Calculated properties

At the PBE+D3 level, a neutral missing C atom (site 4 of 5) in SnSi4C5 (P3m1) (30-site supercell, all Δμ = 0 relative to the elemental phases) (remark: doubtful: it includes the strain energy of another functional's geometry) shows a formation energy of 4.53 eV. According to PET-OMat-S+D3(BJ) (machine-learned potential), 2H epsilon-GaSe has a volume of 24.5 Å³ per atom. Measurements on it find a volume of 24.14 Å³/atom (diffraction). At the revPBE level, the Sn2SeTe (11-20) surface (R-3m) (4.3-Å-thick slab) shows an electron affinity of 3.59 eV. According to DFT (PBEsol), a neutral N vacancy (next to 1 Ge and 3 Mg) in MgGeN2 (P3m1) (36-atom cell) (remark: doubtful) has a net spin moment of the cell of 0.106 μB and a largest spin moment on one atom of 0.004 μB. According to r2SCAN meta-GGA, CsRbTi4C2P2 (I4mm) has a computed band gap of 0.00 eV. At the SevenNet-0 (machine-learned potential) level, Ca3MgSe4 (Pm-3m) shows a shear modulus (Hill average) of 26.33 GPa, a Young's modulus (Hill average) of 67.11 GPa, a highest zone-centre vibration of the computed cell of 182.9 cm⁻¹, an energy of mixing from MgSe and CaSe in the Fm-3m structure of 35.51 meV/atom, a Poisson's ratio (Hill average) of 0.274 and a longitudinal speed of sound in a polycrystal of 4.719 km/s. According to PBE0@PBE, the (110) surface of 3C-SiC (F-43m) (6.2 Å film, hydrogen-capped) has an ionization energy of 6.14 eV. At the HSE06@PBE level, the hexagonal ZnSe (10-10) surface (6.9-Å-thick slab) shows an electron affinity of 3.46 eV. Measurements on ZnSe (F-43m) find an electron affinity of 4.09 eV (300 K). At the r2SCAN meta-GGA level, Zn3SSeTe (P3m1) shows a lattice constant a of 4.050 Å and a lattice constant c of 19.87 Å. According to r²SCAN+D3(BJ), the (110) surface of zinc-blende HgSe (F-43m) (6.6 Å film) has a computed band gap of 0.93 eV. As measured, bulk HgSe (F-43m) has a band gap of 0.0 eV (zero-gap material). According to r²SCAN+D3(BJ), N on the O site (next to 2 Ti) in Ba2TiNbO6 (Cmmm) (1/18 substitution) (remark: doubtful: it includes the strain energy of another functional's geometry) has a substitution energy of 3.38 eV. At the DFT (PBEsol) level, the HfO2 (1 0 0) surface (P4_2/nmc) (3.6-Å-thick slab) shows a surface energy of 1.05 J/m². According to r2SCAN meta-GGA, a sheet of As4SeS5 has an electron affinity of 3.68 eV. According to rSCAN, Pd4Pt2Ge3 (Amm2) has a density of states within about 0.4 eV of the Fermi level of 0.225 states/eV per atom. According to r²SCAN+D3(BJ), a sheet of ε-GaTe (P-6m2) (2 layers) has a mean distance to the nearest neighbour of 2.546 Å, a height between the outermost atoms of 13.48 Å and a mean spacing of the layers of 8.534 Å. At the DFT (PBE) level, Hg substituting for Ga in La2GaAlO6 (R-3) (1 in 4) shows a substitution energy of 6.55 eV. At the r2SCAN meta-GGA level, TaNbP2 (Pc) shows a bulk modulus of 205 GPa. At the DFT (PBE) level, Pb3ZrSn2O9 (Cm) (remark: doubtful: it includes the strain energy of another functional's geometry) shows a formation energy of -1.74 eV per atom. At the DFT-LDA level, the α-Bi (0001) surface (15.3-Å-thick slab) shows a surface energy of 0.36 J/m². Experimentally, Bi (phase not stated) has a mean surface energy of 0.501 J/m² (509 to 518 K). At the DFT (PBE) level, the LiRuIn2 (1 1 0) surface (Fm-3m) (11.4-Å-thick slab) shows a density of states within about 0.2 eV of the Fermi level of 0.558 states/eV per atom. According to MACE-MPA-0+D3(BJ) (machine-learned potential), S on the I site in Cs3RbBr2I2 (R-3m) (1/8 substitution) has a substitution energy of 2.14 eV. At the DFT-LDA level, Hf2Ta3 (C2/m) shows a volume of 18.5 Å³ per atom. According to SevenNet-l3i5 (machine-learned potential), the (110) surface of Ni3Cu2 (I4/mmm) (5.2 Å film) has a surface energy of 1.81 J/m². According to PBE+D3, a neutral Be-on-P antisite defect in K4BePAs (R3m) (28-site supercell, all Δμ = 0 relative to the elemental phases) (remark: doubtful: it includes the strain energy of another functional's geometry) has a formation energy of 5.14 eV. According to PET-OMat-S (machine-learned potential), Ta3Sn (Pm-3n) has a volume of 18.8 Å³ per atom. Measurements on it find a volume of 18.36 Å³/atom (diffraction). At the PET-OMat-S (machine-learned potential) level, SiC7 (P-43m) shows a volume of 6.9 Å³ per atom. At the DFT (PBEsol) level, AlI3O9 (P6_3) (remark: doubtful) shows a hole mass (harmonic mean over directions) of 3.608 m_e. According to DFT (PBE), the RuPtO4 (1 0 0) surface (Cmmm) (6.4-Å-thick slab) has a magnetic moment of 0.16 μB per atom. According to DFT-LDA, a neutral Si-on-Ti antisite defect in Ti2CoNiSi8 (Cmmm) (24-site supercell, all Δμ = 0 relative to the elemental phases) (remark: doubtful: it includes the strain energy of another functional's geometry) has a formation energy of 3.56 eV. According to DFT (PBE), KRb2Au3Sb2 (R-3m) has a hole mass (harmonic mean over directions) of 0.514 m_e and an energy of mixing from Rb3Au3Sb2 and K3Au3Sb2 in the R-3m structure of 16.05 meV/atom. According to PET-OMAD-S (machine-learned potential), I on the Se site (next to 3 W) in TaWSe4 (P-6m2) (1/16 substitution) (remark: doubtful: it includes the strain energy of another functional's geometry) has a substitution energy of 1.29 eV. At the r2SCAN meta-GGA level, a neutral missing Al atom (next to 8 Al, 1 Nb and 3 Ta) in TaNbAl6 (C2/m) (24-site supercell, all Δμ = 0 relative to the elemental phases) (remark: doubtful: it includes the strain energy of another functional's geometry) shows a formation energy of 2.97 eV.